DFT results

## AgZnAlTe$_{3}$ (Cm)
PBEsol results
heat of formation: -0.3 eV/atom

## wurtzite CdSe (P63mc), -2.25% uniaxial strain along [11-20]
bond-order (force field) results
energy difference ΔE with respect to the unstrained lattice: 2.874 meV per atom
axial stress under uniaxial loading (tensile positive): -1.504 GPa

## Fe2GaV (Fm-3m)
LDA results
atomic volume: 11 Å³ per atom

## Zn$_{6}$SSe$_{2}$Te$_{3}$ (Pm)
r²SCAN-L results
m$_{e}$*: 0.13 m0

## NiAs-type ScTe, +1% uniaxial strain parallel to [1$\bar{1}$00]
LAK results
calculated band gap: 0.0 eV

## MgO (P3m1)
AM05 results
calculated band gap: 3.6 eV
lab value: MgO (rock salt, Fm-3m): band gap = 7.83 eV

## In$_{5}$P$_{4}$Sb (Cm), +2% uniaxial strain parallel to [100]
r2SCAN results
remark: without LO-TO splitting
highest phonon wavenumber at q = 0 (without LO–TO splitting): 323 cm-1

## ScAg$_{3}$As$_{2}$O$_{8}$ (C2/m)
r2SCAN results
remark: doubtful
hole eff. mass (directional harmonic avg.): 3.643 m0

## AgAlSe2O8 (C2/m)
AM05 results
mean electronic dielectric constant ε$_{∞}$: 3.298
isotropically averaged refractive index n(λ → ∞): 1.816

## NaCl-type HgO
RPA@r²SCAN results
total-energy difference E − E_P3221: 128.9 meV per atom

## CdZn5Te6 (P-4m2)
AM05 results
calculated minimum direct band gap: 1.110 eV

## IrPt3 (Pmmm)
vdW-DF-C09 results
heat of formation: 0.1 eV/atom

## CdGa$_{2}$O$_{4}$ (P$\bar{4}$2m)
SevenNet-0 (machine-learned potential) results
bulk modulus B$_{0}$: 87 GPa

## Ba$_{2}$Sr$_{3}$Pd (Immm), biaxially strained by -0.8% in the (001) plane
PET-OMAD-S (machine-learned potential) results
atomic volume: 47 Å³ per atom

## SnSiC (P$\bar{3}$m1), uniaxial strain ∥ [1$\bar{1}$00]: +3%, transverse dimensions constant
revTPSS results
DOS within ~0.2 eV of E$_{F}$: 0.134 states/eV per atom

## M'-YTaO$_{4}$ (P2/c)
DD-PBE0 results
calculated band gap: 6.3 eV
lab value: optical gap = 5.1 eV (at an unstated temperature, from absorption and luminescence, on a powder)

## NiGe (P213)
r2SCAN results
remark: doubtful
electron-phonon coupling constant λ: 0.194
electron MFP at 300 K: 7.431 nm

## TiAu3 (I4/mmm)
PBEsol+SOC results
DOS within ~0.2 eV of E$_{F}$: 0.782 states/eV per atom
Fermi-surface average of v$_{F}$: 3.292 10⁵ m/s

## Sr$_{2}$CaO$_{3}$ (P$\bar{3}$m1)
r2SCAN results
atomic volume: 16 Å³ per atom

## V$_{6}$N (P$\bar{3}$1m)
PBEsol results
atomic volume: 12 Å³ per atom

## MgLu$_{2}$GeO$_{6}$ (R3)
r2SCAN results
remark: without LO-TO splitting
highest phonon wavenumber at q = 0 (without LO–TO splitting): 688 cm-1

## Ga₄TeSeS₂ (Cm, #8)
HSE06+D3(BJ) results
remark: without LO-TO splitting
highest phonon wavenumber at q = 0 (without LO–TO splitting): 353 cm-1

## LuScZnIn (I4/mmm)
r2SCAN results
atomic volume: 21 Å³ per atom

## CaMg$_{2}$Se$_{3}$ (Immm)
PBEsol results
polycrystalline transverse sound velocity: 3.031 km/s
θ$_{D}$ from elastic constants: 357.2 K

## SrCaZnS3 (C2/c)
PBEsol results
hole eff. mass (directional harmonic avg.): 0.515 m0

## Cr$_{2}$Rh (Fd$\bar{3}$m)
rev-vdW-DF2 results
DOS within ~0.2 eV of E$_{F}$: 0.800 states/eV per atom

## TaMoAuPt (Pmmm)
rev-vdW-DF2 results
remark: without LO-TO splitting
highest phonon wavenumber at q = 0 (without LO–TO splitting): 201 cm-1

## Au2GaSb (R-3m)
optB88-vdW results
DOS within ~0.2 eV of E$_{F}$: 0.445 states/eV per atom
Fermi-surface average of v$_{F}$: 10.91 10⁵ m/s

## Al$_{4}$N$_{3}$As (Pmm2)
TPSS results
DOS within ~0.2 eV of E$_{F}$: 0.100 states/eV per atom

## Mo$_{6}$RhAg (Pm$\bar{3}$)
PET-OMat-S (machine-learned potential) results
min. optical phonon freq. at Γ (imag. as negative): 89.55 cm-1

## K4NaLi3S2Se2 (Fmm2)
HSE06 results
remark: doubtful: it includes the strain energy of another functional's geometry
E$_{mix}$ (ref. K$_{2}$Li$_{2}$SSe and K$_{2}$Na$_{2}$SSe, both P4mm): 14.32 meV per atom

## Lu$_{2}$PdAg (P4/mmm)
rev-vdW-DF2 results
remark: doubtful
Fermi-surface average of v$_{F}$: 5.538 10⁵ m/s